First-principles data

Q: What does hybrid DFT (HSE06) give for RbPCl6 (space group C2/c)?
A: The calculated least direct gap is 3.32 eV and the calculated band gap with spin-orbit coupling is 3.32 eV.

Task: estimate the DFT (r2SCAN) result for palladinite (PdO).
Answer: permittivity at 633 nm (ε1) 8.5 and permittivity at 633 nm (ε2) 12

Q: What does DFT (r2SCAN) give for Ga2Zr5Si (space group I4/mcm)?
A: The mean Bader charge (Zr) is 1.05 e, the mean Bader charge (Ga) is -1.60 e and the mean Bader charge (Si) is -2.05 e.

Q: What does DFT (r2SCAN) give for SrMgAuZn2 (space group Imm2)?
A: The interband ε2 (0.5 eV) is 79, the interband ε2 (0.75 eV) is 45, the interband ε2 (1 eV) is 31, the interband ε2 (1.25 eV) is 22, the interband ε2 (1.5 eV) is 19 and the interband ε2 (2 eV) is 7.8.

Q: What does DFT (r2SCAN) give for GaNaO2 (space group R-3m)?
A: The quadrupole coupling size (Ga) is 9.43 MHz, the highest NQR line (Ga) is 4.72 MHz, the field gradient Vzz (O) is -2.62 ×10²¹ V/m², the field gradient's asymmetry (O) is 0.00, the quadrupole coupling size (O) is 1.62 MHz and the highest NQR line (O) is 0.487 MHz.
When GaNaO2 (Pna21) is measured, the quadrupole coupling is 5.84 MHz (for Ga, for ⁶⁹Ga, by solid-state NMR, on a powder).

Task: estimate the r²SCAN+U result for CrMgTlF6 (space group Ima2).
Answer: Curie Weiss temperature -1.2 K

Task: estimate the r²SCAN+rVV10 result for CeK3Br7 (space group Cm).
Answer: calculated band gap 0.6 eV

Q: What does r²SCAN+rVV10 give for Bi3MgLa (space group Pbcm)?
A: The plasma frequency is 3.40 eV, the rms Fermi velocity is 5.23 ×10⁵ m/s, the resistivity times mean free path is 27.7 ×10⁻¹⁶ Ω m², the lowest plasma frequency is 1.31 eV, the highest plasma frequency is 4.71 eV and the resistivity times mean free path along best axis is 17.7 ×10⁻¹⁶ Ω m².

Task: estimate the DFT (r2SCAN) result for VTi7N8 (space group Fm-3m).
Answer: elastic constant (C11) 609 GPa, elastic constant (C12) 131 GPa and elastic constant (C44) 179 GPa

Q: What does DFT (r2SCAN) give for MnCuTl2S4 (space group Fddd)?
A: The electron mass (along a) is 1.1 m_e, the electron mass (along b) is 1.3 m_e and the electron mass (along c) is 3.6 m_e.

Task: estimate the r²SCAN+rVV10 result for AuCuBa2P2 (space group P-6m2).
Answer: bulk modulus 67 GPa

Q: What does DFT (r2SCAN) give for ThCaH4 (space group P4/mmm)?
A: The mean Bader charge (Ca) is 1.43 e, the mean Bader charge (Th) is 1.74 e and the mean Bader charge (H) is -0.79 e.

Q: What does DFT (r2SCAN) give for Sc4Pt2AuZn (space group R-3m)?
A: The electrons per atom (filled shells, Zn 3d) is 9.9 and the band centre from the Fermi level (filled shells, Zn 3d) is -7.44 eV.

Task: estimate the DFT (r2SCAN) result for SnGa3Ag3 (space group P63/mmc).
Answer: reflectance (450 nm) 78 %, reflectance (550 nm) 76 %, reflectance (633 nm) 80 % and reflectance (650 nm) 80 %

Q: What does DFT (r2SCAN) give for Al5GaRh6 (space group Cmmm)?
A: The electrons per atom (filled shells, Rh 4d) is 8.5, the band centre from the Fermi level (filled shells, Rh 4d) is -3.58 eV, the electrons per atom (filled shells, Ga 4s) is 0.9, the band centre from the Fermi level (filled shells, Ga 4s) is -8.59 eV, the electrons per atom (filled shells, Ga 4p) is 2.1 and the band centre from the Fermi level (filled shells, Ga 4p) is -4.96 eV.

Task: estimate the r²SCAN+rVV10 result for Ac3NaS4 (space group Pm-3m).
Answer: volume 27 Å³ per atom

Task: estimate the r²SCAN+rVV10 result for SrIn2Bi2 (space group Cmcm).
Answer: mean Bader charge (Sr) 1.35 e, mean Bader charge (In) 0.06 e and mean Bader charge (Bi) -0.73 e

Q: What does r²SCAN + spin-orbit coupling give for PaHCl6 (space group P-1)?
A: The valence spin splitting is 0.00 meV, the valence spin splitting coefficient α is 0.00 eV Å, the conduction spin splitting is 0.00 meV and the conduction spin splitting coefficient α is 0.00 eV Å.

Q: What does DFT (r2SCAN) give for AlZn3Pt4La2 (space group P-4m2)?
A: The quadrupole coupling size (Al) is 2.90 MHz and the highest NQR line (Al) is 0.869 MHz.

Q: What does DFT (r2SCAN) give for WCa2SrO6 (space group R3)?
A: The elastic constant (C15) is 14.1 GPa.

Task: estimate the r²SCAN+rVV10 result for K3Sc3NpS8 (space group R-3m).
Answer: energy above hull 23 meV/atom, cohesive energy 4.99 eV/atom, density 3.35 g/cm³ and formation energy with spin-orbit coupling -2.009 eV/atom

Q: What does DFT (r2SCAN) give for Ti4GeSi (space group P4/mcc)?
A: The mean interband ε2 from 800 to 2500 nm is 33.

Task: estimate the DFT (r2SCAN) result for Ga2Cu5Ba (space group Immm).
Answer: colour CIELAB (L*) 87, colour CIELAB (a*) 3, colour CIELAB (b*) 13 and colour CIELAB (C*) 13

Q: What does DFT (r2SCAN) give for Na4Ga3Ge3O12I (space group P-43n)?
A: The mean Bader charge (Na) is 0.88 e, the mean Bader charge (Ga) is 1.99 e, the mean Bader charge (Ge) is 2.50 e, the mean Bader charge (O) is -1.35 e and the mean Bader charge (I) is -0.83 e.

Task: estimate the DFT (r2SCAN) result for NiHf4Ge4 (space group C2/m).
Answer: resistivity times mean free path along worst axis 24.2 ×10⁻¹⁶ Ω m²

Q: What does r²SCAN+rVV10 give for Y3SbAs2 (space group Immm)?
A: The volume is 26 Å³ per atom.

Task: estimate the DFT (r2SCAN) result for Y4Ir2Ga (space group R-3m).
Answer: reflectance (450 nm) 37 %, reflectance (550 nm) 43 %, reflectance (633 nm) 44 % and reflectance (650 nm) 46 %

Task: estimate the DFT (r2SCAN) result for SnMg4La5 (space group P4/mmm).
Answer: electrons per atom (filled shells, Sn 5p) 2.8 and band centre from the Fermi level (filled shells, Sn 5p) -1.86 eV

Q: What does DFT (r2SCAN) give for Zn3Ag2 (space group I4/mmm)?
A: The states at the Fermi level is 0.21 per eV per atom.

Q: What does DFT (r2SCAN) give for PdCu2GeSe4 (space group I-42m)?
A: The nearest neighbours (Cu–Se) is 2.39 Å, the nearest neighbours (Ge–Se) is 2.41 Å and the nearest neighbours (Pd–Se) is 2.49 Å.

Q: What does hybrid DFT (HSE06) give for CaMg(HAsO4)2·2H2O (space group P-1)?
A: The calculated band gap is 6.2 eV.

Task: estimate the DFT (r2SCAN) result for IrFe3Sc2 (space group P63/mmc).
Answer: width of hyperbolic range 0.00 eV and mean interband ε2 from 800 to 2500 nm 50